Simulation summary

Task: estimate the BLYP result for rhombohedral germanium(II) telluride.
Answer: effective isotropic shear modulus μ 7.98 GPa, effective isotropic Young modulus Y 19.9 GPa, isotropic Poisson ratio ν 0.246, C11 53.2 GPa, C12 15.7 GPa and C13 10.1 GPa
In the lab, it shows a shear modulus of 23.4 GPa (ultrasonic pulse-echo time of flight), a Young's modulus of 50.9 GPa (resonant ultrasound spectroscopy at room temperature) and a Poisson's ratio of 0.27 (resonant ultrasound spectroscopy at room temperature).